First-principles data

Ni₂AsBi in P6̄m2 was studied in PBE (remark: doubtful: it includes the strain energy of another functional's geometry), where its formation energy equals -0.02 eV atom⁻¹.

Within PBE, Sn4Ge3Si3 in Imm2 is found to have a lattice parameter along the a axis of 4.242 Å, a length of lattice vector b of 4.269 Å and a unit-cell edge length c of 30.32 Å.

Within LDA, a PtNi₃Al₄(110) slab in P4/mmm (film 8.2 angstroms in thickness) is found to have a work function of 4.77 eV.

Measurements on bulk Cd0.5Zn0.5Se (alloy, F-43m) find a band gap of 2.1 eV (experimental value quoted from Adachi's 2009 compilation). Within HSE06@PBE, an ordered Cd₀.₅Zn₀.₅Se(112̄0) slab in P3m1 (film 4.2 angstroms in thickness) is found to have a computed min. direct gap of 3.219 eV.

ordered Hf₀.₈Ti₀.₂S₀.₄Se₁.₆ in P3m1 was studied in r2SCAN+D3(BJ), where its lattice parameter along the a axis equals 3.690 Å and its unit-cell edge length c equals 30.51 Å.

Within SevenNet-0 (machine-learned potential), a Mg₂Cd(001) slab in Cmcm (film 10.1 angstroms in thickness) is found to have a surface energy γ of 0.49 J m-2.

Within HSE06@PBE, a two-dimensional structure of ordered In₀.₅Ga₀.₅Se₀.₅Te₀.₅ in Cm (1 monolayer) is found to have a computed energy band gap of 1.86 eV.

a TiGeO₄(001) slab in I4₁/a (film 10.2 angstroms in thickness) was studied in HSE06, where its computed min. direct gap equals 4.411 eV.

Neutral antisite Mo on the Te sublattice (next to 3 Re) in MoRe₃S₄Te₄ in R3m (24-atom cell, chemical potentials of the pure elements) was studied in PET-MAD-S 1.6 (machine-learned potential), where its ΔEf equals 3.26 eV.

Within r2SCAN+SOC, neutral antisite Tl on the Pt sublattice in PtTl₂ in I4/mcm (supercell of 24 atoms) is found to have a D(E) averaged from about 0.4 eV below to about 0.4 eV above EF of 0.442 states/eV per atom.

Within PBE0@PBE, Ba₂LaSbO₆ in C2/m is found to have a computed min. direct gap of 6.625 eV.

A substitutional O impurity at the N site (next to 3 Hf and 3 Nb) in ordered Hf₀.₇₅Zr₀.₂₅NbN₂ in P6̄m2 (site fraction 1/16) was studied in WC (remark: doubtful: it includes the strain energy of another functional's geometry), where its energy of substitution equals -0.71 eV.

Experimentally, RuTe2 (Pa-3) has a volume of 21.75 Å³/atom (diffraction). Within PBE, cubic RuTe₂ is found to have an average volume per atom of 22.5 Å^3/atom.

a Sr₂FeH₆(111) slab in Fm3̄m (film 12.9 angstroms in thickness) was studied in TPSS (remark: doubtful), where its computed energy band gap equals 1.52 eV.

Within PBE+U+D3(BJ), ordered ZnTe₀.₅S₀.₅ in P4̄m2 (remark: doubtful) is found to have a static dielectric constant of 10.4.

Within PBEsol, a NbGeSb(100) slab in P4/nmm (film 7.4 angstroms in thickness) is found to have a work function of 4.39 eV.

Within PBEsol, a substitutional O impurity at the C site (site 2 of 2) in Nb₂W₃C₂N₃ in P3m1 (site fraction 1/8) is found to have an energy of substitution of -1.37 eV.

a LaZn₂(110) slab in Imma (film 7.9 angstroms in thickness) was studied in PBEsol, where its work function equals 3.15 eV.

Within PBE, ordered Cd₀.₂Zn₀.₈S₀.₂Te₀.₈ in Imm2 is found to have an average electron effective mass of 0.08 m₀.

Within PBE, an IrCuAl₄(100) slab in I422 (film 6.0 angstroms in thickness) is found to have a computed energy band gap of 0.00 eV.

Within PBEsol, a neutral Zn vacancy in pyrite-type ZnSe₂ in Pa3̄ (supercell of 24 atoms) is found to have a computed maximum bandgap in the neighbourhood of the Fermi energy of 0.655 eV and a computed highest occupied to lowest unoccupied eigenvalue gap of 0.000 eV.

Within HSE06, a two-dimensional structure of CdI2-type HfSe₂ (3 monolayers) is found to have a CBM depth below vacuum of 4.89 eV.

A substitutional Ga impurity at the Zn site in Cd₂ZnTe₃ in P3m1 (site fraction 1/4) was studied in PBE, where its energy of substitution equals 0.74 eV.

Within LDA, K2TaSbO6 in P4/mmm is found to have a computed maximum bandgap in the neighbourhood of the Fermi energy of 0.698 eV and a computed highest occupied to lowest unoccupied eigenvalue gap of 0.698 eV.